ordered Mo0.5W0.5Te2 (space group P-6m2) was studied in GGA-PBE, where its electron effective mass m* equals 0.51 m₀.
2H delafossite CuInO2 (+1.6% equibiaxial strain in (11-20)) was studied in GGA-PBE, where its lattice strain Δd/d_0 of the (11-20) planes equals -1.478 %.
An atomically thin sheet of MoTe2 (molybdenum telluride) was studied in GGA-PBE, where its electron affinity (EA) equals 3.79 eV.
Ni2PI (space group Cm) (+2.4% equibiaxial strain in (001)) was studied in PET-MAD-S 1.6 (machine-learned potential), where its strain energy per atom equals 12.87 meV per atom and its mean in-plane stress σ_∥ (positive = tensile) equals 4.838 GPa.
Within SCAN, an atomically thin sheet of C (remark: without LO-TO splitting) is found to have a highest-frequency Γ mode without LO–TO splitting of 1591 cm⁻¹.
Experiment gives InSe (P63/mmc) a band gap of 1.34 eV (as the energy of the lowest free exciton, at 17 K, by optical absorption, on a single crystal). beta-InSe was studied in HSE, where its calculated E_gap equals 0.97 eV.
Within DFT-LDA, CdZnS2 (space group P-4m2) (on the lattice of CdZnSe2) is found to have a frequency of the lowest Γ-point optical mode (negative values denote imaginary frequencies) of 78.26 cm⁻¹.
3R-CaSi2 (space group R-3m) (+2.4% equibiaxial strain in (0001)) was studied in PET-OMat-S (machine-learned potential), where its frequency of the lowest Γ-point optical mode (negative values denote imaginary frequencies) equals 151.0 cm⁻¹.